First-principles data

We ran PET-OMAD-S (machine-learned potential) on K2AlGaSe4 (C2) (C2 order with 100% unlike pairs) and found that its volume is 29.1 A^3/atom.
We ran PET-OMat-S (machine-learned potential) on Al₄PtRu₃ (R3̄m, No. 166) (biaxial ε∥ = -1.5%, (0001) plane) and found that its volume is 13.4 A^3/atom.
We ran r2SCAN+D3(BJ) on nitronium nitrate (N₂O₅) (P6₃/mmc, No. 194) (at p = 2 GPa) and found that its volume is 10.7 A^3/atom. As measured, N2O5 (P63/mmc) at ambient pressure has a volume of 11.89 Å³/atom (diffraction).
We ran CHGNet 0.3.0 (machine-learned potential) on IrAg7 (Fm-3m) (at 12 GPa) and found that its volume is 16.1 A^3/atom.
We ran DFT (PBEsol) on PtCo₄Ti₅ (P4/mmm, No. 123) and found that its volume is 13.2 A^3/atom.
We ran SevenNet-l3i5 (machine-learned potential) on CdPbSTe (I4̄m2, No. 119) and found that its volume is 28.2 A^3/atom.
When Ge2SnS3 (P-3m1) is calculated with PET-MAD-S 1.6 (machine-learned potential), the volume is 21.5 A^3/atom.
When La₄N₂O₃ (C2/m, No. 12) (biaxial ε∥ = +1.6%, (001) plane) is calculated with hybrid DFT (HSE06), the volume is 19.5 A^3/atom.
We ran DFT (PBEsol) on Pd2CuGe (Fm-3m) and found that its volume is 13.7 A^3/atom.
We ran DFT (r2SCAN) on PtV₃TiZr (R3m, No. 160) and found that its volume is 15.8 A^3/atom.
We ran DFT (r2SCAN) on rock-salt GaN and found that its volume is 9.4 A^3/atom. Experimentally, GaN (P63mc) has a volume of 11.52 Å³/atom (diffraction).
When ZnMn₃Ca₄ (Pmm2, No. 25) (at p = 1.5 GPa) is calculated with DFT (r2SCAN), the volume is 26.3 A^3/atom.
We ran MACE-MPA-0 (machine-learned potential) on AlCo₂Fe (P4/mmm, No. 123) and found that its volume is 11.7 A^3/atom.
When BiScSr₂O₆ (Fm3̄m, No. 225) is calculated with DFT (PBEsol), the volume is 13.9 A^3/atom.
When TiSe₃ (Cmcm, No. 63) (biaxial ε∥ = -2.4%, (010) plane) is calculated with GFN1-xTB (tight binding), the volume is 18.1 A^3/atom.
When α-WO₃ (P4/ncc, No. 130) (uniaxially strained by +1.5% along [001]) is calculated with DFT (r2SCAN), the volume is 13.7 A^3/atom. In experiments on unstrained WO3 (P4/ncc), the volume is 13.74 Å³/atom (diffraction).
We ran r2SCAN+D3(BJ)-ATM on TiRhPtCu (Pmmm) (at 3 GPa) and found that its volume is 13.5 A^3/atom.
When Al₂InAg₃Se₆ (I4̄, No. 82) is calculated with MACE-MPA-0 (machine-learned potential), the volume is 26.6 A^3/atom.
When Pd3Ag2 (P4/mmm) (-1% biaxial strain in the (001) plane) is calculated with HSEsol, the volume is 15.2 A^3/atom.
When Al₃Cu₂RhSc₃ (P6̄2m, No. 189) is calculated with AM05, the volume is 16.6 A^3/atom.
We ran PET-OMat-S (machine-learned potential) on Al₃Ga₂In₂As₇ (R3m, No. 160) and found that its volume is 25.3 A^3/atom.
When CoFe₃ (Immm, No. 71) is calculated with MACE-MPA-0 (machine-learned potential), the volume is 11.8 A^3/atom.
We ran hybrid DFT (HSE06) on Sr2UMgO6 (Fm-3m) and found that its volume is 13.8 A^3/atom.
When Sn₂Pd₂AgNi (P3m1, No. 156) is calculated with MACE-MPA-0 (machine-learned potential), the volume is 17.0 A^3/atom.